Calculated properties

| Crystal | Symmetry | Theory | Mean atomic volume [Å³/atom] | measured |
|---|---|---|---|---|
| SSr | No. 194 | DFT-PBEsol | 26.7 | SSr (Fm-3m): volume 27.27 Å³/atom (diffraction) |